First-principles data

MnCo3Al4 (110) surface [P4/mmm], thickness t = 8.0 Å
functional: r2SCAN
DOS near EF (about ±0.2 eV): 0.503 states/eV per atom
spin polarization near the Fermi level: -20.61 %
maximum atom-resolved spin moment: 3.416 μ_B

Au4In5Sn3 [Fmm2], V_In^× center (site 1 of 3), 24-atom supercell, referenced to the pure elements
functional: TPSS
remark: doubtful: it includes the strain energy of another functional's geometry
E_f: 0.7 eV

CdHg2Zn2Se5 (100) surface [I-4m2], thickness t = 8.3 Å
functional: r2SCAN+D4
IP: 5.6 eV

pyrochlore neodymium stannate, S_O center (next to 4 Nd), on 1 of 28 sublattice sites
functional: MACE-MPA-0+D3(BJ) (machine-learned potential)
substitutional energy: 5.4 eV

cadmium metastannate (CdSnO3) [P2_1/m], (010)-oriented surface, thickness t = 8.1 Å
functional: HSE06
calculated lowest direct band-gap energy E_dir: 2.281 eV
experimental value: bulk CdSnO3 (Pnma): band gap = 3.0 eV (powder)

Ti4MoC5 [R-3m], Si_C center (site 1 of 3), on 1 of 20 sublattice sites
functional: PBEsol
substitutional energy: 3.3 eV

BiSe2 [C2/m], sheet, 1 layer
functional: rVV10
IP: 5.5 eV

Sr2GeAsSb [P-1], (100) surface, 13.5 Å film
functional: PET-OMat-S (machine-learned potential)
surface energy σ: 0.4 J/m^2

CaMg5As4 (11-20) surface [P-3m1], thickness t = 6.4 Å
functional: r2SCAN
electron affinity: 3.6 eV

HfTe [P-6m2], Hf_i^× center, supercell size: 36 atoms
functional: HSE12
DOS near EF (about ±0.4 eV): 0.211 states/eV per atom

full-Heusler MnCo2Si, Ir_Mn center, on 1 of 8 sublattice sites
functional: GAM
DOS near EF (about ±0.4 eV): 0.484 states/eV per atom
spin polarization near the Fermi level: 16.03 %
total spin magnetic moment of the cell: 39.13 μ_B
maximum atom-resolved spin moment: 3.213 μ_B

Tl3In5Te4 [P3m1]
functional: PBEsol
calculated band gap Eg: 0.0 eV

CaMnSb2 (100) surface [P4/nmm], thickness t = 6.4 Å
functional: HISS
remark: not the ground state; doubtful: it includes the strain energy of another functional's geometry
surface energy σ: 1.2 J/m^2

LaLuNb2O8 [P2]
functional: DSH
calculated widest band gap in the vicinity of the Fermi level: 6.168 eV
calculated highest occupied to lowest unoccupied eigenvalue gap: 6.168 eV

KLuO2 [R-3m], neutral Lu-on-K antisite, 28-atom cell
functional: DD-r2SCANH
calculated widest band gap in the vicinity of the Fermi level: 4.111 eV
calculated highest occupied to lowest unoccupied eigenvalue gap: 0.000 eV
total spin magnetic moment of the cell: 2 μ_B
maximum atom-resolved spin moment: 0.555 μ_B

Ru2CoAg (11-20) surface [P3m1], thickness t = 5.4 Å
functional: PBEsol
remark: doubtful
net spin moment: 0.3 μB per atom

NiCu2 [P-3m1], neutral Cu-on-Ni antisite, 27-atom cell
functional: r2SCAN
average outward movement of the atoms coordinating the defect site: 0.012 Å
max. displacement of host atoms: 0.019 Å

Ta3W2Mo3 [Immm], (010) surface, 4.5 Å film
functional: HSE06
DOS near EF (about ±0.2 eV): 0.859 states/eV per atom

TiAl2 [Pmmn], Al_Ti^× center, supercell size: 24 atoms
functional: PBEsol
DOS near EF (about ±0.4 eV): 0.661 states/eV per atom

B2 NiAl [Pm-3m], Ir substituting for Ni, 1 in 16
functional: r2SCAN
DOS near EF (about ±0.4 eV): 0.429 states/eV per atom

Sc5Ga2Te [Fmmm], Si_Ga center, on 1 of 8 sublattice sites
functional: HSE06
substitutional energy: -0.5 eV

4Hb-TaS2 [P63/mmc], Na substituting for Ta (site 2 of 2), 1 in 12
functional: rVV10
DOS near EF (about ±0.4 eV): 0.508 states/eV per atom

TaSnS4 [C2/m], two-dimensional crystal, 2L
functional: mBEEF
DOS near EF (about ±0.2 eV): 0.403 states/eV per atom

Sr2Ti2AsSbOF2 [I4mm], S_O center, on 1 of 4 sublattice sites
functional: MACE-MPA-0 (machine-learned potential)
substitutional energy: 3.7 eV